DFT results

We ran SCAN on MoHfP2 (#164) and found that its density of states within about 0.2 eV of the Fermi level is 0.373 states/eV per atom.
When CaB2SnO6 (R-3) is calculated with PBE, the electron effective mass is 0.70 electron masses.
We ran LDA on Ge2Ga2Te5 (#164) (biaxially strained by +3% in the (0001) plane, cell otherwise fixed) and found that its density of states within about 0.2 eV of the Fermi level is 0.374 states/eV per atom.
When Ga2AsSb (#160) (same cell size and shape as In2AsSb) is calculated with PBE, the elastic constant C44 is 20.99 GPa, the Poisson's ratio (Hill average) is 0.018, the longitudinal speed of sound in a polycrystal is 3.239 km/s, the transverse speed of sound in a polycrystal is 2.269 km/s and the elastic Debye temperature is 228.6 K.
We ran LDA on R8 Ge ((0001) in-plane biaxial strain of +2.4%) (remark: doubtful: the average over energy may be far from the value at the Fermi level itself, and can even change the other way) and found that its density of states within about 0.2 eV of the Fermi level is 0.161 states/eV per atom.
We ran PBE0@PBE on In4Se3S (#156) ((0001) in-plane biaxial strain of +1%) and found that its theoretical smallest direct gap is 1.529 eV.
When W2Ta2Se7Te (#156) is calculated with PBE+D3(BJ), the formation energy is -0.6 eV per atom.
When a sheet of WMoSe4 (+2% biaxial strain in its plane) is calculated with Stillinger-Weber (force field), the energy relative to the unstrained cell is 11.16 meV/atom and the mean in-plane stress, positive in tension is 2.699 N/m.
We ran PET-OMat-S (machine-learned potential) on LiTl2Bi3Se6 (#12) ((010) in-plane biaxial strain of +0.75%) and found that its volume is 29 Å³ per atom.
We ran r2SCAN on B2 RuAl ((001) in-plane biaxial strain of -2.4%) and found that its density of states within about 0.2 eV of the Fermi level is 0.715 states/eV per atom, its mean Fermi velocity is 5.999 10⁵ m/s, its energy relative to the unstrained cell is 19.11 meV/atom and its mean in-plane stress, positive in tension is -9.710 GPa.
When rock-salt YTe is calculated with LDA, the volume is 27 Å³ per atom. Measurements on YTe (Fm-3m) find a volume of 28.57 Å³/atom (diffraction).
We ran HSE06@PBE on In2SeS (P-6m2) and found that its theoretical smallest direct gap is 1.091 eV.
When CSi4 (#12) is calculated with PBEsol, the transverse speed of sound in a polycrystal is 5.195 km/s and the elastic Debye temperature is 686.4 K.
We ran PBEsol+D3 on 1T-SnS2 ((0001) in-plane biaxial strain of +1.6%) and found that its volume is 22 Å³ per atom.
When ScZnAuC2 (#115) is calculated with PBE, the theoretical band gap is 0.0 eV.
We ran PBE on Ga4AlAs5 (#119) and found that its density is 4.762 g/cm³, its mean distance to the nearest neighbour is 2.487 Å, its lattice constant a is 4.069 Å, its lattice constant c is 28.66 Å and its mean distance from the As site to its 4 nearest neighbours is 2.489 Å.